Simulation summary

compound  space group  case  functional  remark  result  measured
Al5GaP3As3  No. 156  -  r2SCAN  -  hole effective mass mh* harmonically averaged over directions 0.295 m_0  -
ScMgNO  No. 123  [001] axis strained uniaxially by -2.4%  SCAN  -  E_strain 7.283 meV/atom; axial stress under uniaxial loading (tensile positive) -9.299 GPa  -
ordered Mg0.5Zn0.5S0.75Se0.25  No. 6  [010] axis strained uniaxially by -1.6%  r2SCAN  -  mean atomic volume 21.8 A^3/atom  -
Ge3Si11  No. 160  [1-100] axis strained uniaxially by +2.4%  PBEsol  without LO-TO splitting  highest phonon wavenumber at q = 0 (without LO–TO splitting) 490 cm-1  -
chalcopyrite AlCuSe2  -  under biaxial strain of -2% in the (100) plane  ωB97X  -  calculated band gap 6.86 eV  unstrained AlCuSe2 (chalcopyrite, I-42d): band gap 2.71 eV
ordered Sr0.75Ca0.25S  No. 65  -  DSH  -  calculated band gap 4.29 eV  -
TiSi2C3  No. 156  [0001] axis strained uniaxially by -1%  PBEsol on HSE06 bands with spin–orbit coupling  -  hole mobility μh at room temperature (averaged over directions) 105.2 cm²/Vs; μp (∥ stress, 300 K) 58.98 cm²/Vs; 300 K mobility of holes averaged over directions perpendicular to the stress 128.3 cm²/Vs  -
OsSrRb2O6  No. 225  -  r2SCAN  -  bulk modulus B0 80 GPa  -
TiBiCuS4  No. 74  using the CuBiHfS4 cell parameters  PBEsol  without LO-TO splitting  highest phonon wavenumber at q = 0 (without LO–TO splitting) 316 cm-1  -
PdIrBaO6  No. 149  under biaxial strain of -1.6% in the (0001) plane  BLYP  -  electronic DOS in a window of about ±0.2 eV centered on the Fermi energy 0.317 states/eV per atom; DOS spin polarization near EF 15.57 %; largest atomic spin magnetic moment 1.326 μ_B  -
zinc-blende GaAs  F-43m  +4.5% uniaxial strain along [001]  Tersoff (force field)  -  mean atomic volume 23.1 A^3/atom  unstrained GaAs (F-43m): volume 22.59 Å³/atom (diffraction)
TiLi2K2Se4  No. 21  shear strain of +0.75% between the [100] and [001] directions  vdW-DF  -  E_strain 0.060 meV/atom; σ_shear 0.087 GPa  -
Re3S3SeTe2  No. 8  -  TASK  -  net magnetic moment μ 0.11 Bohr magnetons per atom  -
SrAg2Ga  R-3m  +0.8% uniaxial strain along [1-100]  r2SCAN  -  mean atomic volume 24.5 A^3/atom  -
ordered ZnS0.6Se0.2Te0.2  No. 160  -  r2SCAN  -  calculated band gap 0.75 eV  -
rock salt CaO  -  -  r2SCAN  -  κl,avg (300 K) 30.73 W/mK; average lattice thermal conductivity of the isotopically pure crystal at room temperature 32.25 W/mK  thermal conductivity 30 W/(m K) (300 K)
γ-TaNO  -  [001] axis strained uniaxially by -1.5%  PBEsol  -  E_strain 2.658 meV/atom; axial stress under uniaxial loading (tensile positive) -4.168 GPa  -
AgW5  No. 65  -  r2SCAN  -  maximum distance from W to its first-shell neighbors 3.255 Å  -
LaZr3Al8  P3m1  -  AM05  -  enthalpy of formation -0.48 eV atom⁻¹  -
Sc2AlHg  Fm-3m  -  HSE06  -  enthalpy of formation -0.47 eV atom⁻¹  -
ZnAuPd  No. 8  (001) biaxial strain, ε∥ = -2.25%, ε⊥ = 0  HSEsol  -  calculated band gap 0.00 eV  -
Nb8Tl  Fmmm  on the lattice of Nb8Al  r2SCAN  -  mean nearest-neighbor separation 2.797 Å; average nearest-neighbor distance at the 14-coordinate Tl site 3.043 Å  -
PbNa2OTe  No. 123  -  PBEsol  -  isotropic shear modulus μ (Hill approximation) 28.40 GPa; Hill Young's modulus EH 71.09 GPa; elastic modulus C11 79.25 GPa; elastic modulus C12 32.31 GPa; elastic modulus C13 26.23 GPa; elastic modulus C33 103.1 GPa  -
TcKRb2O4  No. 82  at 7.5 gigapascals  r2SCAN0  -  calculated band gap 3.37 eV  -